Computed values

In the lab, Ba2SmMoO6 (I4/mmm) shows a volume of 15.25 Å³/atom (diffraction). With r²SCAN+U, we obtain for monoclinic Ba2SmMoO6 (No. 12) an atomic volume of 15.4 A^3/atom.

Calculations on ZrBr (P3m1) with r²SCAN+rVV10 yield a ΔHf of -1.11 eV per atom.

Calculations on tetragonal ordered LiGe0.5Si0.5 (No. 82) with DFT-r2SCAN yield a ΔHf of -0.24 eV per atom.

With r²SCAN+U, we obtain for orthorhombic CaMnO2Cl (No. 63) a net spin moment of 0.00 μB per atom.

As measured, SrNb2O6 (P21/c) has a band gap of 4.18 eV (powder, UV-vis diffuse reflectance absorption edge). Calculations on hexagonal SrNb2O6 (No. 176) with DFT-HSE06 yield a calculated Eg^dir of 5.42 eV.

With DFT-HSE06, we obtain for tetragonal CsCaAs (No. 129) a calculated bandgap energy of 2.19 eV.

With DFT-PBE, we obtain for orthorhombic Li2MoO4 (No. 63) a net spin moment of 0.00 μB per atom.

With DFT-HSE06, we obtain for tetragonal BeAl2Se4 (No. 82) a calculated bandgap energy of 3.28 eV.

With r²SCANh, we obtain for monoclinic CdS2O7 (No. 4) a calculated bandgap energy of 6.09 eV.

Calculations on monoclinic LiTlI4 (No. 5) with DFT-PBE yield an atomic volume of 67.4 A^3/atom.

With DFT-r2SCAN, we obtain for Ba2Ca2As2O (I4/mmm) a net spin moment of 0.00 μB per atom.

Calculations on cubic Mn3GeN (No. 221) with DFT-r2SCAN yield a density of 6.51 g/cm^3, a cohesive energy of the solid of 4.04 eV per atom and a DOS at EF of 0.426 per eV per atom.

Calculations on orthorhombic CdSnSBr2 (No. 63) with r²SCAN+rVV10 yield an atomic volume of 27.1 A^3/atom.

With DFT-PBE, we obtain for tetragonal ErMg2 (No. 139) a ΔHf of -0.04 eV per atom.

Calculations on tetragonal V3C (No. 82) with DFT-r2SCAN yield a lowest plasma frequency ωp along any direction of 1.91 eV, a largest principal value of the plasma frequency tensor of 2.21 eV, an rms electron velocity at the Fermi level of 1.58 10⁵ m/s, a resistivity–mean free path product of 20.7 10⁻¹⁶ Ω m², a best-axis ρλ product of 17.7 10⁻¹⁶ Ω m² and a (ρλ)_max (worst axis) of 22.6 10⁻¹⁶ Ω m².

With DFT-r2SCAN, we obtain for hexagonal Zr6NiAl2 (No. 189) a density of 6.00 g/cm^3, a formation energy with respect to competing phases of 7 meV atom⁻¹, a cohesive energy of the solid of 5.48 eV per atom and a DOS at EF of 1.10 per eV per atom.

With r²SCAN+D4, we obtain for trigonal Bi2Ge2Te3Se2 (No. 164) a ΔHf of -0.20 eV per atom.

Experiment gives Mg2P2Se6 (R-3) a volume of 23.91 Å³/atom (diffraction). With HSE06+D3, we obtain for rhombohedral Mg2P2Se6 (No. 148) an atomic volume of 22.4 A^3/atom.

Calculations on Mg2HfO4 (Fd-3m) with DFT-HSE06 yield a calculated Eg^dir of 6.29 eV.

Calculations on YScCl6 (R3) with r²SCAN+rVV10 yield a density of 2.60 g/cm^3, a formation energy with respect to competing phases of 12 meV atom⁻¹ and a cohesive energy of the solid of 4.64 eV per atom.

With DFT-PBE, we obtain for tetragonal Na5Mn6Sb4P2 (No. 139) a density of 4.43 g/cm^3, a formation energy with respect to competing phases of 132 meV atom⁻¹, a cohesive energy of the solid of 2.98 eV per atom and a DOS at EF of 0.29 per eV per atom.

With DFT-PBE, we obtain for hexagonal YIrGe (No. 194) a calculated bandgap energy of 0.00 eV.

Calculations on Li7YbBi3 (I4mm) with r²SCAN+rVV10 yield a net spin moment of 0.00 μB per atom.

In experiments on K2Mn(SeO3)2 (R-3m), the volume is 15.45 Å³/atom (diffraction). With DFT-PBE, we obtain for K2Mn(SeO3)2 (R-3m) an atomic volume of 16.1 A^3/atom.